DFT results

When rhombohedral phosphorus is calculated with PBEsol (remark: without LO-TO splitting), the highest optical phonon frequency at Γ is 344 1/cm. In experiments on P (orthorhombic A17 black phosphorus, Cmce), the highest zone-centre phonon is 467 cm⁻¹ (Raman).